First-principles data

AlRhRu (Cmcm) by r²SCAN+rVV10 → electronic density of states near the Fermi level (within about 0.2 eV) 0.932 states/eV per atom
Sn₃Cd₅Se₈ (R-3m), ε_biax = +3% in the (0001) plane, all other strains zero by GGA-PBEsol → electronic density of states near the Fermi level (within about 0.4 eV) 0.155 states/eV per atom, strain energy 18.13 meV atom⁻¹, average in-plane stress (tensile positive) 3.825 GPa
RhIr₅Si₄ (C2/m), (001) plane strained biaxially by +2.4% by GGA-PBEsol (remark: without LO-TO splitting) → highest optical phonon frequency at Γ 448 cm-1
Al₂Pt₂LaSc (P-3m1), external pressure of 4 GPa by GGA-PBEsol (remark: without LO-TO splitting) → highest optical phonon frequency at Γ 345 cm-1
MgCa₃N (Pm-3m), using the Sr₃MgN cell parameters by r²SCAN → calculated electronic band gap 0.0 eV
TiW2MoSi8 (Pmmm) by GGA-PBEsol → compression modulus 206 GPa
ScInAl2N4 (P2/m) by GGA-PBEsol → formation energy from the elements -1.1 eV/atom
ordered BaAs₀.₅P₃.₅ (P1) by PET-OMAD-S (machine-learned potential) (remark: without LO-TO splitting) → highest optical phonon frequency at Γ 449 cm-1
SrAgBi (I41md) by GGA-PBEsol (remark: without LO-TO splitting) → highest optical phonon frequency at Γ 154 cm-1
K5AuCl4 (C2/m) by PET-OMAD-S (machine-learned potential) → compression modulus 15 GPa
HgSnS₂ (P3m1) by GGA-PBEsol (remark: doubtful: it relaxed to a cell whose proportions differ from the given one's by over 8%) → calculated electronic band gap 0.2 eV
GdFClI (R3m) by SevenNet-l3i5+D3(BJ) (machine-learned potential) → volume 25 Å3/atom
Cu2ZnSnS4 (I-4), +3.6% biaxial strain in the (001) plane by PET-OMAD-S (machine-learned potential) → volume 20 Å3/atom [experiment: unstrained Cu2ZnSnS4 (I-4): volume = 20.02 Å³/atom (293 K, diffraction)]
PdBa₂Se (R-3m) by vdW-DF2 → formation energy from the elements -1.6 eV/atom
HgAg₂GeTe₄ (I-42m), (100) plane strained biaxially by +0.5% by optPBE-vdW → calculated electronic band gap 0.0 eV
1T-VTe₂ (P-3m1), (0001) plane strained biaxially by -4.5% by MS0 → electronic density of states near the Fermi level (within about 0.2 eV) 0.406 states/eV per atom, average v_F 3.408 10⁵ m/s, spin polarization ratio near the Fermi energy 54.27 %, highest spin magnetic moment among all atomic sites 1.529 Bohr magnetons
GeI2 (R-3m) by evGW0@r²SCAN → calculated electronic band gap 2.9 eV [experiment: GeI2 (P-3m1): band gap = 2.59 eV (optical measurement)]
ordered In₀.₄Al₀.₆P₀.₈Sb₀.₂ (R3m), (11-20) plane strained biaxially by -1% by r²SCAN → strain energy 2.241 meV atom⁻¹, average in-plane stress (tensile positive) -1.502 GPa
MoZn₃O₆ (R3) by PET-MAD-S 1.6 (machine-learned potential) → volume 11 Å3/atom
MoY₆O₁₂ (R-3), uniaxial strain ε = -3% along [11-20] by r²SCAN (remark: without LO-TO splitting) → highest optical phonon frequency at Γ 767 cm-1
Ir₂CuCr₃Zr₆ (Cmmm) by r²SCAN → crystallographic density D_x 9.049 g/cc, mean nearest-neighbor separation 2.832 Å, lattice parameter along the a axis 4.623 Å, b-axis lattice constant 13.85 Å, length of lattice vector c 6.600 Å, average distance from the Cu site to its 14 nearest neighbors 3.023 Å
Y₂SrP (R-3m), using the CaY₂P cell parameters by r²SCAN → resistivity ρ at 300 K 79 μΩ cm
AlNbO4 (Cmmm), -3% uniaxial strain along [100] by r²SCAN → strain energy 19.10 meV atom⁻¹, tension-positive uniaxial stress -19.86 GPa
CdK₂GeO₄ (I-4) by BEEF-vdW (remark: doubtful) → harmonic average of the effective mass of holes over crystal directions 6.221 m₀